Simulation summary

[DFT-r2SCAN] Al4AgZnAu4Sr2 (space group No. 12): average volume per atom = 21.0 Å3/atom
[DFT-PBEsol] MoB (space group I41/amd), -0.8% biaxial strain in the (100) plane: average volume per atom = 10.1 Å3/atom; vs experimental value: unstrained MoB (I41/amd): volume 10.23 Å³/atom (diffraction)